CaTi2ZrO6 (Fm-3m) | PBEsol | ρ<sub>calc</sub>: 4.803 g/cm^3 | average nearest-neighbour interatomic distance: 2.069 Å | lattice parameter a: 7.645 Å | average distance from the Zr site to its 12 nearest neighbors: 2.703 Å
InGa2AlSb4 (Cm) | LDA | formation energy: -0.09 eV/atom
CdZnSeTe (P3m1) | PBE | lowest zone-center optical phonon frequency (negative if imaginary): 60.03 cm⁻¹
TiCo<sub>6</sub>Ge<sub>3</sub>Si<sub>3</sub> (P-6m2) | LDA | density of states within about 0.4 eV of the Fermi energy: 0.733 states/eV per atom
SnSi<sub>3</sub>C<sub>2</sub>Ge<sub>2</sub> (Pmm2), ε<sub>biax</sub> = +1.2% in the (100) plane | PBEsol | lattice parameter a: 3.747 Å | unit-cell edge length b: 6.531 Å | c: 5.410 Å | ρ<sub>calc</sub>: 4.668 g/cm^3 | average nearest-neighbour interatomic distance: 2.086 Å | d<sub>min</sub>(C–first shell): 1.916 Å
In2AlN2As (P3m1) | PBE | average volume per atom: 18.1 Å³/atom
CdHgPBr (Pmm2), +1% uniaxial strain parallel to [010] | HSE06@PBE | theoretical E<sub>gap</sub>: 1.64 eV
ordered AlSe<sub>0.75</sub>S<sub>0.25</sub> (P3m1) | vdW-DF-C09 | average electron effective mass: 0.77 m_0
tetragonal PbTiO3 (P4mm) | revPBE+U | static k value: 25.9; vs lab value: static permittivity 200 (perovskite, approximate value)
Zn5S3SeTe (Imm2) | PBE | formation energy: -0.68 eV/atom
CsCl-type KBr | r2SCAN | formation energy: -2.03 eV/atom; vs lab value: KBr (Fm-3m): formation enthalpy -394 kJ/mol (298 K, thermochemical table)
σ-Ta<sub>2</sub>Al (P4<sub>2</sub>/mnm), at 7.5 GPa | EAM (force field) | average volume per atom: 17.2 Å³/atom